Cs2Pd2PtSe4 [Fmmm], +1.5% biaxial strain in the (010) plane, other dimensions held by HSE => computed Eg 1.86 eV
hexagonal LiO [P63/mmc], -0.5% uniaxial strain along [11-20] by DD-RSH-CAM => computed Eg 6.99 eV [experiment: unstrained LiO (P63/mmc): optical gap = 3.0 eV (powder, 295 K, UV/Vis diffuse reflectance)]